| Formula | Symmetry | Case | Functional | Remark | Volume [A^3/atom] | lab value |
|---|---|---|---|---|---|---|
| orthorhombic YInOSe | Pmm2, orthorhombic | - | MACE-MPA-0 (machine-learned potential) | - | 29.2 | - |
| tetragonal FeCoPt | I4mm, tetragonal | - | MACE-MPA-0 (machine-learned potential) | - | 13.1 | - |
| In2Ga2Sb3P | P-42m | 2 + 2 superlattice | DFT-LDA | - | 28.2 | - |
| orthorhombic Pd2Fe2CoPtNi2 | Pmmm, orthorhombic | superlattice with a 1 + 1 repeat | EAM (force field) | - | 12.6 | - |
| AgAuY2O4 | P-6m2 | - | SevenNet-0 (machine-learned potential) | - | 17.1 | - |
| V2GaN MAX phase | - | - | PET-MAD-S 1.6 (machine-learned potential) | doubtful: it relaxed to a cell whose proportions differ from the given one's by over 8% | 11.3 | - |
| trigonal Mn2Ni2SeSTe2 | P3m1, trigonal | superlattice with a 2 + 2 repeat | DFT (PBE) | doubtful | 18.3 | - |
| tetragonal Li2SrTaNbO7 | P4/mmm, tetragonal | superlattice with a 2 + 2 repeat | DFT (PBEsol) | - | 11.7 | - |
| monoclinic Ta2TiCN2 | Pm, monoclinic | - | DFT (PBEsol) | - | 11.1 | - |
| MnP-type PdSi | Pnma | - | DFT (PBEsol) | - | 14.5 | volume = 14.65 Å³/atom (diffraction) |
| orthorhombic MoNi3 | Pmmn, orthorhombic | - | SCAN | - | 11.4 | volume = 11.90 Å³/atom (diffraction) |
| trigonal GaSbAl2N2As2 | P3m1, trigonal | superlattice with a 2 + 2 repeat | DFT (PBE) | - | 19.5 | - |